Simulation summary

Formula, Space group, System, observed, Method, Remark, Calculated electronic band gap [eV]
HfGeO4, Cmmm, -1% biaxial strain in the (001) plane, -, HSE06@PBE, -, 3.60
hexagonal La2O3, -, -4.5% biaxial strain in the (11-20) plane, unstrained La2O3 (P-3m1): band gap 6.0 eV, GW (G₀W₀@PBE), -, 4.85
MoSi2C3, Imm2, -1.5% uniaxial strain along [100], -, DFT (LDA), -, 0.00
GaLaO3, Imma, -0.75% uniaxial strain along [001], "unstrained GaLaO3 (orthorhombic perovskite, Pnma): band gap 4.4 eV", PBE+D3, -, 3.17
In8As5Sb3, Pmm2, Pmm2 order with 54% unlike pairs, -, r2SCAN+rVV10, -, 0.00
In4Te2SeS, Cm, -0.75% biaxial strain in the (100) plane, -, HSE06@PBE, -, 0.79
MgZnO2, P3m1, P3m1 order with 25% unlike pairs, "MgZnO2 (alloy, P63mc): band gap 4.5 eV (film)", HSE06@PBE, -, 3.42
HfSiC2, Pm, -, -, DFT-PBE, -, 0.27
IrRu, P4/mmm, +2.25% shear strain between [001] and [110], -, revPBE, -, 0.00
RbYS2, R-3m, -, "RbYS2 (R-3m): optical gap 4.04 eV (at room temperature, from photoluminescence excitation spectra, on an Eu-doped single crystal)", DFT-HSE06, -, 3.34
AlGaO3, R32, -, "AlGaO3 (alloy, R-3c): band gap 6.45 eV (film, XPS energy-loss onset)", GW (G₀W₀@PBE), -, 5.91
Pb6SSe2Te3, C2, -, -, LAK, -, 1.09
V3Mn3Sn2, Amm2, "+1.6% biaxial strain in the (001) plane, other dimensions held", -, DFT (LDA), doubtful, 0.00
Hf2WSiO8, P3m1, at 2 GPa, -, optB88-vdW, -, 0.00
Sn6Re6Sc, P6/mmm, on the lattice of ScMn6Sn6, -, DFT-r2SCAN, -, 0.00
MoWN, P2/m, -, -, DFT-r2SCAN, -, 0.00